Simulation summary

## tetragonal BiBa2H (P4/nmm)
HSE results
c33: 74.18 GPa
c44: 16.10 GPa
isotropic Poisson ratio (VRH): 0.216
longitudinal wave velocity of the polycrystalline aggregate: 3.068 km/s
aggregate shear-wave velocity V_S: 1.846 km/s
θ_D from elastic constants: 189.2 K

## tetragonal elemental tin (P4_32_12)
r²SCAN results
c33: 51.80 GPa
c44: 27.56 GPa
isotropic Poisson ratio (VRH): 0.208
empirically predicted hardness H_V: 4.055 GPa
longitudinal wave velocity of the polycrystalline aggregate: 3.395 km/s
aggregate shear-wave velocity V_S: 2.061 km/s
observed: Sn (I41/amd): Poisson's ratio 0.33 (293 K, annealed), Vickers hardness 0.049 GPa, longitudinal speed of sound 3.32 km/s (298 K), transverse speed of sound 1.67 km/s (polycrystal, 295 K)

## tetragonal Bi2NiRuTi2 (I-42d)
HSE results
c33: 219.5 GPa
c44: 51.39 GPa
isotropic Poisson ratio (VRH): 0.324
longitudinal wave velocity of the polycrystalline aggregate: 4.631 km/s
aggregate shear-wave velocity V_S: 2.364 km/s
θ_D from elastic constants: 295.4 K

## rhombohedral CsSbTe2 (R3m)
GGA-PBEsol results
c33: 51.32 GPa
c44: 17.52 GPa
isotropic Poisson ratio (VRH): 0.279
longitudinal wave velocity of the polycrystalline aggregate: 2.914 km/s
aggregate shear-wave velocity V_S: 1.613 km/s
θ_D from elastic constants: 158.9 K

## tetragonal AgMn2Hf3 (P4/mmm)
HSE results
c33: 191.0 GPa
c44: 69.63 GPa
isotropic Poisson ratio (VRH): 0.273
longitudinal wave velocity of the polycrystalline aggregate: 4.425 km/s
aggregate shear-wave velocity V_S: 2.473 km/s
θ_D from elastic constants: 317.5 K

## RbYBiH (R3m), on the lattice of RbInBiH
GGA-PBEsol results
c33: 41.16 GPa
c44: 12.18 GPa
isotropic Poisson ratio (VRH): 0.389
longitudinal wave velocity of the polycrystalline aggregate: 2.632 km/s
aggregate shear-wave velocity V_S: 1.121 km/s
θ_D from elastic constants: 119.7 K

## rhombohedral WNb2HfC4 (R3m)
GGA-PBEsol results
c33: 555.1 GPa
c44: 253.6 GPa
isotropic Poisson ratio (VRH): 0.223
longitudinal wave velocity of the polycrystalline aggregate: 7.373 km/s
aggregate shear-wave velocity V_S: 4.402 km/s
θ_D from elastic constants: 651.1 K

## trigonal silver gallium disulfide (P3m1), fixed AgAlS2 cell
GGA-PBEsol results
c33: 212.8 GPa
c44: 16.12 GPa
isotropic Poisson ratio (VRH): 0.365
longitudinal wave velocity of the polycrystalline aggregate: 4.876 km/s
aggregate shear-wave velocity V_S: 2.251 km/s
θ_D from elastic constants: 288.8 K
observed: unstrained AgGaS2 (I-42d): Poisson's ratio 0.37, Debye temperature 255 K (single crystal)